Calculated properties

According to DFT-HSE06, the Ti-Ru-Rh-Al compound TiRu2RhAl2 [Cmmm, #65] ([010] axis strained uniaxially by +2.4%) has a theoretical band gap of 0.00 eV.
According to DFT-r2SCAN, potassium palladium sulfide (K2PdS2) [Cmc21, #36] has a theoretical band gap of 1.36 eV.
At the DD-PBE0 level, Ag2PbO2 (silver plumbite) [C2/c, #15] ((010) in-plane biaxial strain of -2.4%) shows a theoretical band gap of 2.12 eV.
At the DFT-HSE06 level, calcium thallium telluride (CaTl2Te4) [Cccm, #66] shows a theoretical band gap of 0.50 eV.
When Zn2GeO4 (R-3) is measured, the band gap is 4.4 eV (powder, diffuse reflectance). According to optB88-vdW, Zn2GeO4 (zinc orthogermanate) [Cmmm, #65] has a theoretical band gap of 0.73 eV.
At the r2SCAN+rVV10 level, barium strontium gold antimonide (BaSrAuSb) [F-43m, #216] shows a theoretical band gap of 0.84 eV.
At the AM05 level, rubidium lithium thorium oxide (Rb2Li2ThO4) [C2/m, #12] shows a theoretical band gap of 3.68 eV.
According to HISS, VTiSeTe3 [P3m1, #156] has a theoretical band gap of 0.00 eV.
According to OFR2, the Mg-Mn-Pt compound MgMnPt2 [Cmmm, #65] has a theoretical band gap of 0.00 eV.
In the lab, SnS2 (P-3m1) shows a band gap of 2.22 eV (single crystal, n-type, grown by chlorine vapor transport). At the HLE17 level, SnS2 (tin(IV) sulfide) [Fd-3m, #227] (sheared by +5.4% between the [001] and [110] axes) shows a theoretical band gap of 1.44 eV.
According to DFT-HSE06, Pb4SnSeTe4 [C2/m, #12] ([001] axis strained uniaxially by -1%) has a theoretical band gap of 0.74 eV.
According to GW (G0W0@r2SCAN), magnesium zirconium selenide (MgZrSe2) [P63/mmc, #194] has a theoretical band gap of 0.75 eV.